Computed values

Task: estimate the DFT-HSE06 result for ZnCdSSe (Cm).
Answer: calculated band-gap energy 2.10 eV
Experiment gives Cd0.5Zn0.5S0.5Se0.5 (wurtzite, P63mc) a band gap of 2.43 eV (film, 300 K, optical transmission).

Q: What does DFT-r2SCAN give for K2Li2PbO4 (C2/m)?
A: The electron band mass is 0.48 m₀.

Q: What does DFT (LDA) give for Mo4MgGeC2 (P-6m2)?
A: The formation energy from the elements is -0.11 eV/atom.

Q: What does DFT-PBEsol give for K2AlGaSe4 (I-4)?
A: The hole effective mass m_h* harmonically averaged over directions is 0.605 m₀, the maximum phonon frequency at Γ (simulation cell) is 365.0 cm-1 and the mixing energy relative to KGaSe2 and KAlSe2 in the I-42d structure is 0.289 meV per atom.

Task: estimate the r²SCAN+SOC result for TiWC (Pmn21).
Answer: mean atomic volume 12.5 A^3/atom

Task: estimate the DFT-PBEsol result for In2Te5 (diindium pentatelluride) (I4/m) (-1.5% (001) biaxial strain) (remark: doubtful).
Answer: ε_s 26.2

Task: estimate the PET-OMat-S (machine-learned potential) result for Co3GeAl2 (P4/mmm) (remark: without LO-TO splitting).
Answer: top zone-centre optical mode 361 cm-1

Task: estimate the DFT-r2SCAN result for LaTiNi2Zn (I-4m2).
Answer: density of states within about 0.2 eV of the Fermi energy 1.122 states/eV per atom

Task: estimate the BEEF-vdW result for BaLaIr2Ge2 (P4mm).
Answer: density of states within about 0.2 eV of the Fermi energy 0.587 states/eV per atom

Q: What does DFT-r2SCAN give for In5PN2Sb2 (C2/m) (remark: doubtful: it relaxed to a cell whose proportions differ from the given one's by over 8%)?
A: The lowest optical phonon frequency at Γ (imaginary shown as negative) is -64.04 cm-1.

Q: What does DFT-r2SCAN give for GeO2 (P1)?
A: The mean atomic volume is 19.6 A^3/atom.
Experimentally, GeO2 (P42/mnm) has a volume of 9.21 Å³/atom (diffraction).

Task: estimate the PET-OMat-S (machine-learned potential) result for MgHg2SSe2 (P3m1).
Answer: formation energy from the elements -0.41 eV/atom